Benchmark for NbO(PO4) (Pnma)

Volume. Calculations give 13.09 Å³/atom with r2SCAN. In the lab it is 14.25 Å³/atom (diffraction).